Calculated properties

hybrid DFT (HSE06) run on AlIn3Ga2Se6, sheet finished: theoretical band gap = 2.5 eV
HSE06@PBE run on CdMgSSe (112̄0) surface [R3m], 4.2 Å film finished: theoretical band gap = 3.5 eV
LDA (VWN) run on PtNiS₂ [R3m], 2D sheet, 1 layer finished: theoretical band gap = 0.0 eV
DFT (r2SCAN) run on Bi₂Te₂S [R3m] finished: theoretical band gap = 0.8 eV [experiment: Bi2Te2S (R-3m): band gap = 0.22 eV (polycrystal, from the Seebeck coefficient against temperature)]
AM05 run on MgHfAs2 [I-42d] finished: theoretical band gap = 1.2 eV
PBE+D3(BJ) run on ordered WS₁.₅Se₀.₅ [Pmn2₁] finished: theoretical band gap = 0.8 eV
DFT-LDA run on TaNb₃P₂N₂ [Pm] finished: theoretical band gap = 0.0 eV
DFT (PBEsol) run on ZrHfN2 [P4/mmm], (110) surface, 6.8 Å film finished: theoretical band gap = 0.0 eV